{"compound": "hexagonal ordered W0.5Mo0.5Co3", "space_group": "P-6m2", "system": "external pressure of 5 GPa", "method": "PET-OMat-S (machine-learned potential)", "volume per atom [Å3/atom]": 11.3}
{"compound": "Ta2O5", "space_group": "C2/m", "system": "+2% biaxial strain in the (100) plane", "method": "optB86b-vdW", "effective mass of electrons [m₀]": 0.71}
{"compound": "Nb2ZrTiO8", "space_group": "Pmm2", "method": "PBEsol", "ρ [g/cm3]": 6.065, "mean nearest-neighbour distance [Å]": 2.001, "length of lattice vector a [Å]": 3.493, "b-axis lattice constant [Å]": 3.502, "unit cell dimension c [Å]": 10.13, "mean distance d_avg of the 4 nearest atoms from the Nb site [Å]": 2.001}
{"compound": "GeSi2N4", "space_group": "R3m", "method": "PBEsol", "volume per atom [Å3/atom]": 8.9}
{"compound": "trigonal ordered NbS0.75Se1.25", "space_group": "P3m1", "system": "under biaxial strain of -1.5% in the (0001) plane", "method": "PBE+D3(BJ)", "strain perpendicular to the (0001) plane [%]": 0.568}
{"compound": "MgCuP", "space_group": "Pnma", "experiment": "a = 6.538, b = 3.839, c = 7.175 Å (powder XRD, on the paper's own axes)", "method": "PBEsol", "length of lattice vector a [Å]": 6.460, "b-axis lattice constant [Å]": 3.814, "unit cell dimension c [Å]": 7.044, "ρ [g/cm3]": 4.547, "mean nearest-neighbour distance [Å]": 2.448, "distance from phosphorus to the closest atom in its first coordination shell [Å]": 2.381}
{"compound": "monoclinic GeSi5", "space_group": "C2/m", "method": "LDA", "computed energy band gap [eV]": 0.27}
{"compound": "CuPt-ordered InAlP2", "space_group": "R3m", "method": "r²SCAN", "reciprocal of the direction-averaged inverse hole effective mass [m₀]": 0.286}
{"compound": "rhombohedral perovskite potassium metaniobate", "experiment": "KNbO3 (P4mm): volume = 12.98 Å³/atom (diffraction)", "method": "revPBE", "volume per atom [Å3/atom]": 13.8}
{"compound": "rhombohedral ordered In0.8Al0.2P0.6As0.4", "space_group": "R3m", "method": "PBEsol", "E_form [eV atom⁻¹]": -0.24}
{"compound": "monoclinic MgZn2O3", "space_group": "Cm", "method": "PBEsol", "volume per atom [Å3/atom]": 11.8}
{"compound": "1T-SnSe2", "space_group": "P-3m1", "experiment": "band gap = 1.21 eV (300 K, piezoreflectance)", "method": "HSE06", "computed energy band gap [eV]": 0.86}
{"compound": "rhombohedral sodium indate", "space_group": "R-3m", "system": "under biaxial strain of +0.8% in the (0001) plane", "method": "GLLB-SC", "remark": "doubtful", "reciprocal of the direction-averaged inverse hole effective mass [m₀]": 1.972}
{"compound": "tetragonal SrC2", "space_group": "I4/mmm", "experiment": "volume = 19.09 Å³/atom (diffraction)", "method": "PBEsol", "volume per atom [Å3/atom]": 18.5}
{"compound": "tetragonal barium calcium tungsten oxide", "space_group": "I4/m", "method": "PBEsol", "E_form [eV atom⁻¹]": -2.87}
{"compound": "tetragonal ordered AlAs0.5Sb0.5", "space_group": "P-4m2", "method": "PBE", "effective mass of electrons [m₀]": 0.11}
{"compound": "SnGe5Si2", "space_group": "P3m1", "system": "P3m1 order with 20% unlike pairs", "method": "AM05", "volume per atom [Å3/atom]": 23.6}
{"compound": "cubic Ba2RuSnO6", "space_group": "Fm-3m", "method": "PBE", "volume per atom [Å3/atom]": 14.1}
{"compound": "Li2TiWO6", "space_group": "R3", "system": "at 6 GPa", "method": "SevenNet-0+D3(BJ) (machine-learned potential)", "volume per atom [Å3/atom]": 10.0}
{"compound": "tetragonal MnFeCo6", "space_group": "P4/mmm", "method": "PBE", "mean nearest-neighbour distance [Å]": 2.495, "length of lattice vector a [Å]": 3.542, "mean distance d_avg of the 12 nearest atoms from the Co site [Å]": 2.505}
{"compound": "trigonal ordered MoS1.5Se0.25Te0.25", "space_group": "P3m1", "method": "GFN1-xTB (tight binding)", "remark": "doubtful: it relaxed to a cell whose proportions differ from the given one's by over 8%", "effective mass of electrons [m₀]": 0.87}
{"compound": "rhombohedral ordered Ge0.5Sn0.5MoTe3", "space_group": "R3", "method": "LDA", "remark": "doubtful: it includes the strain energy of another functional's geometry", "E_form [eV atom⁻¹]": 0.15}
{"compound": "Hf5SiN8", "space_group": "R-3m", "method": "PBE", "remark": "doubtful", "reciprocal of the direction-averaged inverse hole effective mass [m₀]": 0.636}
{"compound": "tetragonal lead titanium oxide", "system": "under biaxial strain of -1.6% in the (001) plane", "method": "GW (G₀W₀@PBE)", "computed energy band gap [eV]": 3.35}
{"compound": "tetragonal iron difluoride", "space_group": "P42/mnm", "system": "-2% uniaxial strain parallel to [110]", "experiment": "FeF2 (amorphous): saturation moment per atom = 1.3 μB (film, approximate; saturated at high field, below 21 K, magnetization)", "method": "LDA", "remark": "not the ground state", "magnetic moment per atom [μ_B/atom]": 1.33}
{"compound": "wurtzite aluminum monophosphide", "space_group": "P63mc", "method": "PBE", "volume per atom [Å3/atom]": 20.9}
{"compound": "monoclinic RbK5Cr2O7", "space_group": "Pc", "method": "r²SCAN", "largest local spin magnetic moment μ_spin [μB]": 1.790}
{"compound": "VNbS4", "system": "sheet, -1% uniaxial strain along a shortest lattice vector", "method": "LDA", "remark": "doubtful", "electron work function [eV]": 6.13}
{"compound": "wurtzite indium monoarsenide", "space_group": "P63mc", "experiment": "a = 4.274 Å (wurtzite); InAs (F-43m): density = 5.655 g/cm³ (single crystal, 293 K)", "method": "LDA", "length of lattice vector a [Å]": 4.259, "unit cell dimension c [Å]": 7.001, "ρ [g/cm3]": 5.731, "mean nearest-neighbour distance [Å]": 2.612, "distance from indium to the closest atom in its first coordination shell [Å]": 2.612, "maximum first-shell bond length around indium [Å]": 2.619}
{"compound": "wurtzite aluminium nitride", "experiment": "shear modulus = 130 GPa, Young's modulus = 310 GPa (hexagonal), C11 = 410 GPa, C12 = 148.5 GPa (single crystal, ultrasonic pulse-echo), C13 = 99 GPa, C33 = 395 GPa (wurtzite)", "method": "MACE-MPA-0 (machine-learned potential)", "Hill shear modulus [GPa]": 107.4, "modulus of elasticity (Hill average) [GPa]": 267.6, "C11 [GPa]": 360.6, "C12 [GPa]": 132.9, "C13 [GPa]": 90.26, "C33 [GPa]": 262.0}
{"compound": "trigonal MoSSe", "space_group": "P-3m1", "method": "GW (G₀W₀@LDA)", "remark": "doubtful", "computed direct band gap [eV]": 1.992}
{"compound": "tetragonal GeY2S4", "space_group": "I-4m2", "method": "MACE-MPA-0 (machine-learned potential)", "E_form [eV atom⁻¹]": -1.46}